When Ru3CaBa2O9 in R-3m is calculated with SevenNet-l3i5 (machine-learned potential), the formation energy is -1.71 eV per atom.
When BaCaMg4As4 in Cmme is calculated with LDA, the electron effective mass is 0.26 electron masses.
When Zr4CrN5 in R-3m is calculated with MACE-MPA-0 (machine-learned potential), the bulk modulus is 229 GPa.
When GaSc3Sb4Se4Te8 in Pm is calculated with vdW-DF2 (remark: doubtful: this method may have relaxed the cell to another structure than the given one), the volume is 33.9 Å³ per atom.
When Zr4MoN4 in I4/m (+0.75% biaxial strain in the (001) plane) is calculated with PBEsol, the calculated band gap is 0.00 eV.
We ran r²SCAN on Fe6AlGaSi4 in P6/mmm and found that its formation energy is -0.19 eV per atom.
We ran vdW-DF-cx on NaSbV4O12 in P-1 (+3% (001) biaxial strain, out-of-plane dimension fixed) (remark: doubtful) and found that its hole mass (harmonic mean over directions) is 4.697 m_e.
Experimentally, Nd2S2Te (P-3m1) has a volume of 28.33 Å³/atom (diffraction). We ran PET-OMat-S (machine-learned potential) on Nd2S2Te in I4/mmm and found that its volume is 29.7 Å³ per atom.